Formula, Symmetry, System, lab value, Theory, Remark, Result
KCsSe, P4/nmm, -, -, DFT-PBEsol, -, C13 13.06 GPa; C33 28.36 GPa; C44 6.03 GPa; Poisson's ratio (Voigt–Reuss–Hill average) 0.309; polycrystalline longitudinal sound velocity 2.648 km s⁻¹; shear sound speed (polycrystalline) 1.391 km s⁻¹
Cs4TlCl5, I4, -, -, DFT (LDA), -, calculated band gap 4.03 eV
Ga2Li2Se3S, C2, -, -, SevenNet-0 (machine-learned potential), -, shear modulus (VRH average) 15.98 GPa; VRH Young's modulus 41.33 GPa; highest Gamma-point phonon wavenumber of the calculated cell 304.5 cm⁻¹; mixing enthalpy with respect to I-42d LiGaS2 and I-42d LiGaSe2 2.707 meV atom⁻¹; Poisson's ratio (Voigt–Reuss–Hill average) 0.293; polycrystalline longitudinal sound velocity 3.806 km s⁻¹
Cs2RbP, Fm-3m, -, -, DFT-r2SCAN, -, volume per atom 39.9 Å3/atom
Al4PtRh3, Pmmm, -, -, DFT-r2SCAN, -, N(E) within ~0.2 eV of E_F 0.250 states/eV per atom
InAu3, Pmmn, (001) in-plane biaxial strain of +0.75%, -, DFT-r2SCAN, -, softest optical mode frequency at q = 0 (negative if unstable) 42.62 cm⁻¹
Ga3CdLi2Sc6, Immm, -, -, DFT-r2SCAN, -, average distance between Li and its 8 nearest neighbours 2.930 Å
SnMg2GeP4, I-4, -, -, DFT (LDA), -, m_h* (harmonic average over directions) 0.280 m0
ZrRb2Cl4Br2, I4/m, -, -, DFT-r2SCAN, -, volume per atom 31.8 Å3/atom
AlRuMo2, Immm, -, -, DFT-PBEsol, -, volume per atom 14.3 Å3/atom
ZrRb2Cl6, R-3, -, -, HSE06+D3, without LO-TO splitting, highest optical phonon frequency at Γ 330 cm⁻¹
Li4Ge4AsP3, R3m, -, -, PET-OMat-S (machine-learned potential), -, E_f -0.33 eV per atom
Cd5S2Te3, Imm2, -, -, Stillinger-Weber (force field), -, volume per atom 30.0 Å3/atom
In2Ca2SrAs4, C2/m, -, -, DFT-HSE06, -, E_f -0.92 eV per atom
Ni3Fe, I4/mmm, -, Ni3Fe (Pm-3m): saturation moment per atom = 1.183 μB (magnetic induction), DFT-r2SCAN, -, magnetic moment per atom 1.27 μB per atom
Ca4RbP2As, P4/mmm, -, -, MS1, -, calculated smallest direct gap 1.210 eV
Sc2SrO4, Ama2, -, -, MACE-MPA-0 (machine-learned potential), -, volume per atom 17.7 Å3/atom
InWV2, P4/mmm, -, -, PET-OMat-S (machine-learned potential), -, C44 97.24 GPa; Poisson's ratio (Voigt–Reuss–Hill average) 0.296; polycrystalline longitudinal sound velocity 4.953 km s⁻¹; shear sound speed (polycrystalline) 2.667 km s⁻¹; elastic Debye temperature θ_D 351.0 K
BiTeO, I4/mmm, using the BiSeO cell parameters, -, DFT-r2SCAN, -, N(E) within ~0.2 eV of E_F 0.068 states/eV per atom
ZrGa2Al3, P-4m2, -, -, SevenNet-0 (machine-learned potential), -, softest optical mode frequency at q = 0 (negative if unstable) 69.49 cm⁻¹
Zn2CdMgSe4, Pmm2, -, -, TASK, -, m_h* (harmonic average over directions) 0.501 m0
GaAl3Pt4Ge4, P-43m, -, -, PET-MAD-S 1.6 (machine-learned potential), -, volume per atom 17.4 Å3/atom
AgScSe2, R3m, +1.5% strain applied along the [0001] axis, -, DFT-r2SCAN, -, total energy per atom referenced to zero strain 1.586 meV atom⁻¹; uniaxial stress (tension positive) 1.435 GPa
Al4SrO7, C2/c, -, -, DFT-r2SCAN, -, total (electronic + ionic) dielectric constant 7.2